- Mg2Cd2S3Te (R3m): r²SCAN volume 26.6 Å³/atom
- cubic LiF (Fm-3m): GGA-PBEsol volume 8.0 Å³/atom [observed: volume 8.17 Å³/atom (diffraction)]
- tetragonal BeMgGeTe4 (I-4): HSE volume 30.3 Å³/atom
- tetragonal Ti2Nb2CN3 (P4mm): HSE volume 10.1 Å³/atom
- rhombohedral ordered Hf0.25Zr0.75Cl2 (R3m): HSE06+D3 volume 21.5 Å³/atom
- trigonal Sc2O2S (P-3m1), -1.5% (0001) biaxial strain: GGA-PBEsol volume 13.0 Å³/atom [observed: unstrained Sc2O2S (P63/mmc): volume 13.43 Å³/atom (diffraction)]
- Pt2Si (I4/mmm): r²SCAN volume 15.4 Å³/atom [observed: volume 15.49 Å³/atom (diffraction)]
- orthorhombic Zr2Co2Sn (Cmmm): GGA-PBEsol volume 17.0 Å³/atom